Formula	Symmetry	System	expt.	Functional	Remark	Result
ScAu4Sn	P6/mmm	-	-	PBEsol	without LO-TO splitting	highest phonon wavenumber at q = 0 (without LO–TO splitting) 236 cm^-1
Mg2GeTe4	I-42m	-	-	PBEsol	doubtful	average electronic part of the relative permittivity 7.652; long-wavelength refractive index n∞ averaged over polarisation directions 2.766
TiTaNb	P3m1	-	-	PBEsol	-	DOS within ~0.2 eV of EF 1.483 states/eV per atom; mean Fermi velocity ⟨vF⟩ 2.881 10⁵ m/s; shear modulus (VRH average) 49.36 GPa; Young's modulus (Voigt–Reuss–Hill average) 134.8 GPa; c11 229.6 GPa; c12 146.7 GPa
BaPt3Si2	P6/mmm	lattice fixed to that of BaPt3Ge2	-	LDA	doubtful	DOS within ~0.2 eV of EF 0.599 states/eV per atom
Cs2RbTlPd2S4	Cm	-	-	r²SCAN	without LO-TO splitting	highest phonon wavenumber at q = 0 (without LO–TO splitting) 314 cm^-1
Sc2NbGaC	P4/mmm	-	-	HISS	-	calculated VBM–CBM gap 0.0 eV
delafossite PdCoO2	R-3m	-	plasma energy 0.285 eV (single crystal, along c, 295 K, polarized reflectance)	PBEsol	doubtful: two programs disagree under PBEsol	bare c-axis plasma frequency ωp,c 0.345 eV; c-axis resistivity–mean free path product 1848 10⁻¹⁶ Ω m²
SrMgZnGa2	I-4m2	-	-	PET-OMat-S (machine-learned potential)	-	shear modulus (VRH average) 24.25 GPa; Young's modulus (Voigt–Reuss–Hill average) 60.88 GPa; c11 64.73 GPa; c12 25.23 GPa; c13 32.74 GPa; c33 62.89 GPa